DFT results

r2SCAN+D4 gives In2Ga2S3Te [Pm] a calculated direct band gap of 1.466 eV.
r2SCAN meta-GGA predicts that monoclinic ordered Si0.5Ge0.3Sn0.2 [Cm] (-0.75% uniaxial strain along [001]) has a calculated direct band gap of 0.565 eV.
HSE06 hybrid DFT gives cubic Sr2ScAuO6 (strontium scandium gold oxide) [Fm-3m] a calculated direct band gap of 3.155 eV.
vdW-DF-C09 gives rhombohedral Ba3Sc4O9 (barium scandium oxide) [R3] (on the lattice of Sr3Sc4O9) a calculated direct band gap of 3.722 eV.
rev-vdW-DF2 predicts that monoclinic C2HgN2Se2 [C2/m] (on the lattice of C2HgN2S2) has a calculated direct band gap of 1.897 eV.
HSEsol predicts that tetragonal NaLaTi2O6 (sodium lanthanum titanium oxide) [P4/mmm] (+1.6% uniaxial strain along [110]) has a calculated direct band gap of 3.550 eV.
HSE06 hybrid DFT predicts that monoclinic Ag2ZnSiS4 [Pc] (+1.5% uniaxial strain along [001], other dimensions held) has a calculated direct band gap of 3.030 eV, a harmonic mean of the directional hole effective masses of 0.887 mₑ, a strain energy E_s of 1.139 meV per atom and a uniaxial tensile stress (negative in compression) of 1.303 GPa. In the lab, unstrained Ag2ZnSiS4 (Pc) shows an optical gap of 3.28 eV (at an unstated temperature, by diffuse reflectance spectroscopy).
DD-r2SCANH gives triclinic C10H4N2S2 [P-1] (+1% biaxial strain in the (010) plane, other dimensions held) a calculated direct band gap of 4.122 eV.
r2SCAN meta-GGA gives cubic Al2Si2O7 [Fd-3m] a calculated direct band gap of 5.161 eV.
GW (G0W0@r2SCAN) predicts that rhombohedral ordered Mg0.75Hg0.25S0.5Se0.5 [R3m] has a calculated direct band gap of 2.362 eV.
HSE06 hybrid DFT predicts that K2YBiS4 [P2/m] has a calculated direct band gap of 2.993 eV.
HSEsol gives tetragonal SnSc2Te4 (tin scandium telluride) [I-4m2] a calculated direct band gap of 0.994 eV.
HSE03 gives LaYH2I4 [C2/m] a calculated direct band gap of 3.634 eV and a harmonic mean of the directional hole effective masses of 1.560 mₑ.
HSE06+D3 predicts that triclinic C7H3ClN2O2 [P-1] (+0.75% biaxial strain in the (001) plane) has a calculated direct band gap of 3.907 eV, a harmonic mean of the directional hole effective masses of 3.271 mₑ, a strain energy E_s of -0.110 meV per atom and a ⟨σ_∥⟩ (tension positive) of 0.141 GPa.
HSE06 hybrid DFT predicts that monoclinic AuAsO4 [C2/c] has a calculated direct band gap of 3.794 eV.
HSE06 hybrid DFT predicts that CTe2 [P42/mnm] has a calculated direct band gap of 2.025 eV and a harmonic mean of the directional hole effective masses of 0.463 mₑ.